formula, space group, case, expt., method, remark, calculated band gap [eV]
V2TiSi2C5, P3m1, "+1% (0001) biaxial strain, out-of-plane dimension fixed", -, mBEEF, -, 0.0
Li2SrCrO4, I-42m, -, -, r²SCAN+SOC, -, 1.9
thiourea (CH4N2S) phase VI, -, at 3 GPa, -, HISS, -, 4.6
GeO2, C2/m, -, "GeO2 (rutile, P42/mnm): band gap 4.68 eV (10 K, optical absorption)", evGW0@PBEsol, -, 4.7
Ni2VSi, Pmc21, -, -, LAK, -, 0.0
In3Al4As6Sb, Imm2, -, -, HSE06, -, 1.1
HfRh5, Cmmm, "+3% (100) biaxial strain, out-of-plane dimension fixed", -, r2SCAN, -, 0.0
MnFeHfGa2, I-4m2, -, -, PBEsol+DMFT, -, 0.0
Pd4Cu3Sn2, C2/m, -1% biaxial strain in the (100) plane, -, r²SCAN+D3(BJ)-ATM, -, 0.0
SrMnZnSb, P4/nmm, -, -, r2SCAN, not the ground state, 0.0
MgLa2Co2, Cmmm, -, -, PBEsol, -, 0.0
YCr2Si2, I4/mmm, +2% isotropic strain within the (001) plane, -, PBEsol, -, 0.0